First-principles data

* Nb2V2MnC3 [#194]: PBE largest spin moment on one atom 3.470 μB
* InTaO4 [Cmmm]: PBE volume 13 Å³/atom; vs observed: InTaO4 (P2/c): volume = 11.98 Å³/atom (diffraction)
* CoSe [#194], in the TiSe lattice: PBE density of states within about 0.2 eV of the Fermi level 1.657 states/eV per atom, mean Fermi velocity 1.631 10⁵ m/s, spin polarisation near the Fermi level -44.38 %, largest spin moment on one atom 1.078 μB
* 2H-GaP: GW (G₀W₀@PBEsol) calculated band gap 2.1 eV; vs observed: GaP (P63mc): band gap = 2.19 eV (nanostructure, film, 10 K, photoluminescence excitation)
* Sb2In2Se3Te3 [Pm]: PBE+D3(BJ) density of states within about 0.4 eV of the Fermi level 0.222 states/eV per atom
* HfTi2SiO8 [Pm], -1.5% uniaxial strain along [010]: r²SCAN mean electron effective mass 1.17 m_e
* 2H-ScCuO2 [P63/mmc]: PBE lattice constant a 3.249 Å, lattice constant c 11.46 Å, density 4.452 g/cm³, mean distance to the nearest neighbour 1.917 Å, shortest distance from Sc to its first shell of neighbours 2.136 Å, longest distance from Sc to its first shell of neighbours 2.136 Å; vs observed: a = 3.217, c = 11.405 Å (200 K, diffraction)
* MgCr2O4 [Fd-3m], -1.6% uniaxial strain along [111]: PBEsol (remark: not the ground state) lattice constant a 8.311 Å, density 4.451 g/cm³, mean distance to the nearest neighbour 1.972 Å, shortest distance from Mg to its first shell of neighbours 1.959 Å, longest distance from Mg to its first shell of neighbours 1.973 Å, mean transverse strain 0.458 %; vs observed: unstrained MgCr2O4 (Fd-3m): density = 4.43 g/cm³; unstrained MgCr2O4 (picrochromite, spinel, Fd-3m): a = 8.333 Å (299 K, X-ray diffraction)
* SnTe2, 2D sheet: r2SCAN+SOC (remark: without LO-TO splitting) highest zone-center phonon frequency 196 cm-1
* ordered BiSbSe0.5Te2.5 [#160]: MACE-MPA-0+D3(BJ) (machine-learned potential) lowest optical phonon at the zone centre (negative if imaginary) 22.49 cm⁻¹
* Bi3AsSe3Te3, 2D sheet: HSE06 (remark: doubtful) ionization energy 5.8 eV
* ReSSe [P-3m1]: r2SCAN+rVV10 density of states within about 0.2 eV of the Fermi level 0.793 states/eV per atom
* Ti2Pt3Se10 [#164], ε_biax = -1.5% in the (11-20) plane, all other strains zero: PBE+D3(BJ) (remark: doubtful) density of states within about 0.4 eV of the Fermi level 0.307 states/eV per atom
* smithsonite (ZnCO3) [#167]: PBE calculated smallest direct gap 4.543 eV
* tetragonal Ruddlesden-Popper Sr3Hf2O7, at 10 GPa: PBE volume 14 Å³/atom
* hexagonal YAlO3 [#194], biaxial ε_∥ = +3%, (11-20) plane: PBE lattice constant a 3.532 Å, lattice constant c 11.81 Å, density 4.394 g/cm³, mean distance to the nearest neighbour 1.967 Å, shortest distance from O to its first shell of neighbours 1.862 Å, longest distance from O to its first shell of neighbours 2.084 Å; vs observed: unstrained YAlO3 ((1,0)-type, P63/mmc): a = 3.68, c = 10.52 Å; unstrained YAlO3 (orthorhombic perovskite, Pnma): density = 5.35 g/cm³
* CrVSe2Te2 [#187], biaxial ε_∥ = -3%, (0001) plane: rev-vdW-DF2 lattice constant a 3.261 Å, lattice constant c 13.63 Å, density 6.827 g/cm³, mean distance to the nearest neighbour 2.555 Å, shortest distance from Se to its first shell of neighbours 2.441 Å, longest distance from Se to its first shell of neighbours 2.441 Å
* HfZr3O8 [P-4m2], +1.5% biaxial strain in the (001) plane, other dimensions held: r²SCAN calculated band gap 4.4 eV
* ordered Sc0.5Al0.5N [#156], -2.4% [11-20] uniaxial strain: PET-OMAD-S (machine-learned potential) volume 12 Å³/atom
* Y2Se3 [#166]: HSE06@PBE calculated smallest direct gap 3.044 eV
* CaAg2GeO4 [#121], +2.4% [100] uniaxial strain: PBEsol lattice constant c 9.739 Å, density 5.410 g/cm³, mean distance to the nearest neighbour 1.966 Å, shortest distance from Ge to its first shell of neighbours 1.773 Å, longest distance from Ge to its first shell of neighbours 1.773 Å, mean transverse strain -1.098 %
* ZrMoO6 [#25]: RPBE density of states within about 0.2 eV of the Fermi level 0.968 states/eV per atom
* MoRh9 [#187]: rev-vdW-DF2 (remark: doubtful: it includes the strain energy of another functional's geometry) formation energy 0.0 eV/atom
* InScO3 [#167]: LDA calculated smallest direct gap 1.938 eV
* Sn3S2Se4, sheet, +0.8% biaxial strain in its plane: HSE06 calculated band gap 1.6 eV
* CoNiO2 [#10]: PBE lattice constant a 3.032 Å, lattice constant b 2.896 Å, lattice constant c 4.253 Å, density 6.654 g/cm³, mean distance to the nearest neighbour 2.096 Å, β of the conventional cell 90.13 °
* Cu2CdSnO4 [#12]: PBEsol (remark: doubtful: the gap is so narrow that the bands may be crossed or inverted) calculated band gap 0.1 eV
* ordered HfS0.5Se1.5 [#156]: PBE+D3(BJ) elastic constant C33 45.51 GPa, elastic constant C44 13.46 GPa, Poisson's ratio (Hill average) 0.209
* V2SiC [#123]: PBE elastic constant C13 78.21 GPa, elastic constant C33 394.3 GPa, elastic constant C44 51.77 GPa, Poisson's ratio (Hill average) 0.296, longitudinal speed of sound in a polycrystal 7.830 km/s, transverse speed of sound in a polycrystal 4.218 km/s
* IrCo [#166], biaxial ε_∥ = -1.6%, (0001) plane: PET-OMat-S (machine-learned potential) volume 13 Å³/atom
* ScAlP2 [#123]: SevenNet-l3i5 (machine-learned potential) lowest optical phonon at the zone centre (negative if imaginary) 76.74 cm⁻¹
* Cs2TeCl6 [#225]: PBEsol volume 32 Å³/atom; vs observed: volume = 31.65 Å³/atom (diffraction)